Simulation summary

VAlO3 [R32], uniaxial strain ∥ [11-20]: +1% by MACE-MPA-0 (machine-learned potential) => mean atomic volume 9.7 Å^3/atom
HfNb3WC5 [R3m], -0.5% isotropic strain within the (0001) plane by MACE-MPA-0 (machine-learned potential) => mean atomic volume 11.3 Å^3/atom
Mn2IrNi [C2/m] by SevenNet-0 (machine-learned potential) => mean atomic volume 11.6 Å^3/atom
ordered Li3OCl0.5Br0.5 [P4/mmm] by PBE+D3(BJ) => mean atomic volume 11.5 Å^3/atom
ordered W0.5Mo0.5Se2 [P-3m1] by PBE+D3(BJ) => mean atomic volume 19.8 Å^3/atom
Na2SiO3 [Cmc21] by PET-OMAD-S (machine-learned potential) => mean atomic volume 13.0 Å^3/atom; vs experiment: volume 12.58 Å³/atom (diffraction)
SiO2 [P6522], +0.75% uniaxial strain along [0001] by DFT (PBE) => mean atomic volume 18.5 Å^3/atom; vs experiment: unstrained SiO2 (P3221): volume 12.58 Å³/atom (298 K, diffraction)
ZrCuSi2 [P4/nmm], -1% isotropic strain within the (001) plane by DFT (PBEsol) => mean atomic volume 15.0 Å^3/atom
ordered SnS0.5Se0.5 [R-3m] by DFT (PBEsol) => mean atomic volume 25.0 Å^3/atom
Zn2PCl [P3m1] by PBE+D3 => mean atomic volume 22.3 Å^3/atom
InN [F-43m], at 4.5 GPa by PET-OMAD-S (machine-learned potential) => mean atomic volume 15.1 Å^3/atom; vs experiment: InN (P63mc) at ambient pressure: volume 15.39 Å³/atom (diffraction)
pseudobrookite-type MgTi2O5 by rigid-ion Morse (force field) => mean atomic volume 11.7 Å^3/atom; vs experiment: volume 11.37 Å³/atom (diffraction)
ordered In0.2Ga0.6Al0.2P [R3m] by GFN1-xTB (tight binding) => mean atomic volume 22.8 Å^3/atom
TiGeO4 [Cmmm] by rigid-ion Morse (force field) => mean atomic volume 9.9 Å^3/atom
39R-SiC, uniaxial strain ∥ [0001]: +0.75% by DFT (PBEsol) => mean atomic volume 10.4 Å^3/atom; vs experiment: unstrained SiC (P3m1): volume 10.34 Å³/atom (diffraction)
ordered Sr0.5Ca0.5ZrO3 [Fm-3m] by r2SCAN meta-GGA => mean atomic volume 14.1 Å^3/atom
NiRhAl3 [P3m1] by DFT (PBE) => mean atomic volume 14.9 Å^3/atom
AlB3N2P2 [P3m1], +2.4% isotropic strain within the (0001) plane by GFN1-xTB (tight binding) => mean atomic volume 11.2 Å^3/atom
ordered SrZr0.5Hf0.5O3 [I4/m] by DFT (PBE) => mean atomic volume 14.1 Å^3/atom
ordered Rb0.5K0.5LaSe2 [C2/m] by PET-OMat-S+D3(BJ) (machine-learned potential) => mean atomic volume 32.4 Å^3/atom
ReB4 [Immm], +1.5% biaxial strain in the (010) plane by DFT (PBE) => mean atomic volume 8.6 Å^3/atom
BaZn [Pm-3m] by revPBE => mean atomic volume 35.5 Å^3/atom
ordered AlP0.5Sb0.5 [R3m], -0.8% isotropic strain within the (11-20) plane by DFT (PBEsol) => mean atomic volume 24.4 Å^3/atom
NaCuAs [P63/mmc] by SevenNet-l3i5 (machine-learned potential) => mean atomic volume 20.7 Å^3/atom